## TlSe-type InKS2 in I4/mcm
AM05 results
calculated band-gap energy: 2.26 eV

## PbIn2BaO6 in R-3
HSE06 hybrid DFT results
calculated band-gap energy: 3.31 eV

## TaNiGa in F-43m, -1% biaxial strain in the (001) plane
B1WC results
calculated band-gap energy: 0.64 eV

## YKS2 in P63/mmc, lattice parameters set to RbYS2 values
DD-r2SCANH results
calculated band-gap energy: 4.09 eV
lab value: YKS2 (R-3m): band gap 4.01 eV (doped, band edge in photoluminescence excitation)

## wurtzite gallium phosphide in P63mc, -0.75% biaxial strain parallel to (11-20)
DD-RSH-CAM results
calculated band-gap energy: 2.07 eV
lab value: GaP (wurtzite, P63mc): band gap 2.13 eV (nanostructure, 4 K)

## hexagonal lithium peroxide
HSE06 hybrid DFT results
calculated band-gap energy: 4.44 eV
lab value: optical gap 3.0 eV (powder, 295 K, UV/Vis diffuse reflectance)

## CsBrF2 in R-3m, -1.5% biaxial strain parallel to (0001)
HSE06 hybrid DFT results
calculated band-gap energy: 4.74 eV

## Zn5MgS4Te2 in Cm
PBEsol+D3 results
calculated band-gap energy: 1.09 eV